SevenNet-l3i5 (machine-learned potential) run on ZrPtSi [Pnma, #62] finished: atomic volume = 17 A^3/atom; vs measured: volume = 16.17 Å³/atom (295 K, diffraction)
SevenNet-l3i5 (machine-learned potential) run on AgCrTe2 [R3m, #160], +1% (0001) biaxial strain finished: atomic volume = 27 A^3/atom
SevenNet-l3i5+D3(BJ) (machine-learned potential) run on Hf4ZrSe10 [P-3m1], -1.6% biaxial strain in the (0001) plane finished: atomic volume = 24 A^3/atom
DFT (PBEsol) run on BaPb2As2O8 [P1, #1] finished: atomic volume = 15 A^3/atom